Simulation summary

According to r2SCAN, the ZnHf6N3 (3 0 -1) surface (P21/m, no. 11) has a vacuum work function of 4.0 eV. At the r2SCAN level, the Ta7V12WS38 (0001) surface (P3, no. 143) (remark: on the W side of (0001), next to W) shows a r²SCAN barrier height Eb for dissociative chemisorption of gaseous CH4 of 0.19 eV, a r²SCAN barrier height ΔE‡ for dissociating adsorbed CH4 of 0.54 eV, a TS energy for CH4 bond scission calculated with the r2SCAN meta-GGA of 0.19 eV and a r²SCAN co-adsorption energy of adjacent CH4 fragments of -0.72 eV. According to PBEsol, Sc4O4N (R-3m, no. 166) has a volume of 11 A^3/atom. At the r2SCAN+rVV10 level, W2TeS3 (P63/mmc) shows a volumetric mass density of 8.12 g/cc, an energy above the lowest-energy combination of other phases of 27 meV/atom and an atomization energy per atom of 5.42 eV per atom. At the r2SCAN+rVV10 level, the Li2MgGeSe4 (0 0 1) surface (I-42m, no. 121) (remark: may be polar) shows a specific surface energy of 1.1 J/m2. According to HSE06, ThH2S (Pmmn, no. 59) has a computed minimum direct energy gap of 2.64 eV and a computed Eg^SOC of 2.58 eV. At the r2SCAN level, Cu at infinite dilution in Hf3NbC3N (Pm-3m, no. 221) shows a Cu solution enthalpy of 2.98 eV, a solution energy of Cu referenced to its chemical potential at saturation of 2.98 eV, a misfit volume of Cu of -1.3 Å³ and an enthalpy of solution at saturation relative to that from the pure element of 0.00 eV. According to r2SCAN+rVV10, Ba11Bi4Te5 (Cc) has an E_f of -1.6 eV per atom. At the r2SCAN level, Si2O(BO3)2 (R-3, no. 148) shows a volumetric mass density of 2.17 g/cc, an energy above the lowest-energy combination of other phases of 41 meV/atom and an atomization energy per atom of 6.55 eV per atom. According to r2SCAN, the Ca2Ag2InV3O12 (1 1 0) surface (Cc, no. 9) (remark: may be polar) has a specific surface energy of 0.8 J/m2. According to r2SCAN, filled skutterudite TbFe4P12 has an E_f of -0.5 eV per atom. At the HSEsol level, MgSc2O4 (P4122, no. 91) shows an E_f of -3.5 eV per atom. At the HSE06 level, L21 Ni2CuSn shows a computed band gap of 0.0 eV. According to r2SCAN, the Li6BiTaO8 (0 1 0) surface (P2, no. 3) has a specific surface energy of 0.9 J/m2. At the r2SCAN level, MgPd2In (I4/mmm, no. 139) shows a G of 36 GPa and an elastic modulus (E) of 98 GPa. At the DD-r2SCANH with spin-orbit coupling level, Rb2Si4O9 (P63/m, no. 176) shows a DD-r2SCANH minimum direct gap minus fundamental gap of 0.37 eV. At the r2SCAN level, Ir4Cu (P-3m1) shows a volumetric mass density of 20.01 g/cc, an atomization energy per atom of 6.40 eV per atom and a total DOS at the Fermi energy of 1.159 per eV per atom. Measurements on GeSe (orthorhombic layered, Pnma) find a smallest direct gap of 1.21 eV (300 K, photoreflectance). According to PBEsol, rhombohedral germanium selenide (R3m, no. 160) has a computed minimum direct energy gap of 0.30 eV. According to r2SCAN, the Cd2TaNbO7 (1 0 1) surface (Imma, no. 74) has a specific surface energy of 1.3 J/m2. As measured, NiTe2 (P-3m1) has a volume of 22.94 Å³/atom (diffraction). According to r2SCAN, nickel ditelluride (NiTe2) (Pa-3, no. 205) has a volume of 23 A^3/atom. At the r2SCAN level, La2Te3O12 (P-3m1, no. 164) shows a bulk modulus of 110 GPa. At the r2SCAN+U level, SrFe2O4 (I422, no. 97) shows a total magnetic moment per atom of 0.0 μB per atom. According to r2SCAN, the (10-13) surface plane of indium(I) sulfide (In2S) (P63/mmc, no. 194) (remark: perhaps lowered by a distortion) has a specific surface energy of 0.2 J/m2. At the r2SCAN level, LiNbSiO5 (P21/c, no. 14) shows a total magnetic moment per atom of 0.0 μB per atom. According to r2SCAN, Mn15Ge5C4 (P4/m) has a volumetric mass density of 6.46 g/cc, an energy above the lowest-energy combination of other phases of 45 meV/atom, an atomization energy per atom of 4.20 eV per atom and a total DOS at the Fermi energy of 0.42 per eV per atom. According to r2SCAN, a neutral vacancy on the Ta sublattice in corundum-type Mg4Ta2O9 has a net magnetic moment of the vacancy supercell relative to the pristine supercell of 1 μB. In the lab, MnF2 (P42/mnm) shows a bulk modulus of 86 GPa. At the r2SCAN+U level, manganese(II) fluoride (MnF2) (Pbca, no. 61) shows a bulk modulus of 100 GPa. According to r2SCAN, Ca4Al2Sb2Se3 (R-3m, no. 166) has a volume of 27 A^3/atom. At the r2SCAN level, BaIr2Al9 (P6/mmm, no. 191) shows a Fermi velocity (RMS average) of 8.02 10⁵ m/s, a plasma frequency along the a axis of 2.76 eV, a plasma frequency for light polarized along b of 2.76 eV and a plasma energy along the c direction of 4.11 eV. According to r2SCAN, the Ba3Pb2O3 (1 0 0) surface (Cmcm, no. 63) (remark: on the BaO side of (100), nearest to Ba and O) has a r²SCAN barrier height ΔE‡ for dissociating adsorbed H2 of 0.14 eV, a r²SCAN barrier height Eb for dissociative chemisorption of gaseous H2 of 0.05 eV and a TS energy for H2 bond scission calculated with the r2SCAN meta-GGA of 0.05 eV. According to r2SCAN+rVV10, the BiScSnO6 (0 1 3) surface (Pnc2, no. 30) has a χ (semilocal DFT) of 5.99 eV and an ionization energy (IE) calculated with a semilocal XC functional of 7.54 eV. At the r2SCAN level, TiRhZn (P-3m1, no. 164) shows a volume of 14 A^3/atom.